First-principles data

When ordered Mg$_{0.6}$Zn$_{0.4}$O [C2/m] (under biaxial strain of +1.6% in the (001) plane) is calculated with GLLB-SC, the electron effective mass m* is 0.34 m0.
We ran PET-MAD-S 1.6+D3(BJ) (machine-learned potential) on CdPtCl$_{6}$ [R$\bar{3}$m] and found that its volume per atom is 29.9 Å³ per atom.
We ran GGA-PBEsol on AlAgAs2P2 [C2, monoclinic] (remark: without LO-TO splitting) and found that its top zone-centre optical mode is 394 cm-1.
We ran PET-MAD-S 1.6 (machine-learned potential) on ThPt2Si2 [I4/mmm] (-3.6% biaxial strain in the (100) plane) and found that its volume per atom is 17.0 Å³ per atom.
In the lab, GaAs (zincblende, F-43m) shows a formation enthalpy of -74.1 kJ/mol (298.15 K). When GaAs [P6$_{3}$/mmc] is calculated with revPBE+D3(BJ), the formation energy is -0.03 eV/atom.
When In$_{3}$P$_{2}$As [Cm] (biaxially strained by -3% in the (001) plane, cell otherwise fixed) is calculated with GGA-PBEsol, the calculated band gap is 0.39 eV.
When ordered In$_{0.5}$Al$_{0.5}$P [P$\bar{4}$m2] is calculated with GGA-PBEsol, the electron effective mass m* is 0.25 m0.
We ran WC on a 2D sheet of MoSSe and found that its calculated smallest valence-to-conduction band gap at the same k-point is 1.663 eV.
When Cs$_{2}$HgCl$_{4}$ [P2$_{1}$] (under biaxial strain of -1.6% in the (010) plane) is calculated with HSE06@PBE, the calculated smallest valence-to-conduction band gap at the same k-point is 4.423 eV.
We ran GGA-PBEsol on YAl$_{2}$InN$_{4}$ [I$\bar{4}$m2] and found that its mass density is 5.852 g/cc, its ⟨d$_{NN}$⟩ is 2.033 angstrom, its a-axis lattice constant is 4.557 angstrom, its c-axis length is 8.571 angstrom and its average Al-site bond length (6 nearest neighbors) is 2.174 angstrom.
In the lab, unstrained BaZrO3 (perovskite, Pm-3m) shows a band gap of 5.0 eV (powder, optical spectroscopy). We ran HSE06 hybrid DFT on cubic perovskite BaZrO$_{3}$ (under biaxial strain of -1.5% in the (001) plane) and found that its calculated band gap is 4.61 eV.
When BaSnS2 (monoclinic, P21/c) is measured, the band gap is 2.4 eV. When BaSnS$_{2}$ [R$\bar{3}$m] is calculated with GGA-PBEsol, the calculated band gap is 1.21 eV.
We ran r2SCAN meta-GGA on Cs$_{4}$PbNi$_{3}$F$_{12}$ [R$\bar{3}$m] and found that its highest spin magnetic moment among all atomic sites is 1.750 Bohr magnetons.
When ordered Sn$_{0.5}$Si$_{0.5}$O$_{2}$ [C222$_{1}$] is calculated with PET-OMat-S (machine-learned potential), the volume per atom is 17.4 Å³ per atom.
We ran BLYP on TiV$_{2}$NbO$_{8}$ [C2/m] (remark: doubtful: it includes the strain energy of another functional's geometry) and found that its formation energy is -2.92 eV/atom.
When Ga$_{4}$AsN$_{3}$ [Cm] is calculated with GGA-PBEsol, the volume per atom is 13.8 Å³ per atom.